Computed values

Crystal & Space group & System & Functional & Remark & net spin moment [μB per atom] & experimental value \\
\hline
Mn4Se3Te & Pmm2 & -2.4% uniaxial strain along [100] & DFT-PBE & - & 0.00 & - \\
CrPS4 (chromium thiophosphate) & C2/m & -2.25% biaxial strain in the (001) plane & DFT-HSE06 & - & 0.50 & - \\
MnTe2 (manganese ditelluride) & Pa-3 & - & DFT (LDA) & - & 0.35 & - \\
Fe4N & Pm-3m & - & DFT-r2SCAN & - & 2.17 & saturation moment per atom = 1.8 μB (γ', 0 K) \\
Cr1 Cs1 O7 W2 & P21 & - & DFT-r2SCAN & - & 0.44 & - \\
γ-nickel & - & - & DFT (LDA) & - & 0.61 & saturation moment per atom = 0.6 μB (fcc) \\
Ca3 Cr1 Ga1 O6 & R-3c & - & PBE+U & - & 0.00 & - \\
As4 Mn4 Na1 Sc1 & C2/m & +1% biaxial strain in the (010) plane & DFT-PBE & - & 0.76 & - \\
Li6MnB4O10 & P-1 & - & PBE+U & - & 0.24 & - \\
Mn1 O3 P1 & - & isolated sheet & WC & not the ground state & 1.00 & - \\
Ag1 Co1 & P63/mmc & on the lattice of CoPd & DFT (LDA) & - & 0.75 & - \\
Ru3 Si1 Sn1 Y1 & P-6m2 & +3.6% biaxial strain in the (0001) plane & RPBE & - & 0.08 & - \\
Cr2Te3 (chromium(III) telluride) & R-3 & +3.6% uniaxial strain along [0001], other dimensions held & DFT-HSE06 & - & 0.02 & unstrained CrTe1.5 (alloy, P-31c): saturation moment per atom = 0.72 μB (5 K, magnetisation isotherm) \\
B2 Fe3 Ni1 & Cmcm & +1% biaxial strain in the (001) plane & DFT-r2SCAN & - & 1.21 & - \\
La2ScTiO6 & Pm & - & DFT-PBEsol & - & 0.10 & - \\
Pt5CoSi2Ge & Amm2 & - & revPBE & - & 0.04 & - \\
Sr3Ru2O7 (bilayer strontium ruthenate) & I4/mmm & - & DFT-r2SCAN & - & 0.34 & - \\
CoO (cobalt(II) oxide) & I-4m2 & - & PBEsol+U & - & 0.00 & - \\
Ni1 Pd1 & Pm-3m & - & DFT-PBE & - & 0.52 & - \\
Fe2CoPdNi4 & Pmmm & -1.5% uniaxial strain along [010] & DFT-PBEsol & - & 1.29 & - \\
C1 Fe1 Ru1 S1 & - & isolated sheet & DFT-PBE & - & 0.18 & - \\
Co7 Mo3 Nb2 W1 & R3m & - & DFT-PBEsol & - & 0.13 & - \\
C1 Gd2 O5 & Cmcm & - & PBE+U & - & 0.00 & - \\
La2FeAlO6 & P4/mmm & - & DFT-PBE & - & 0.25 & - \\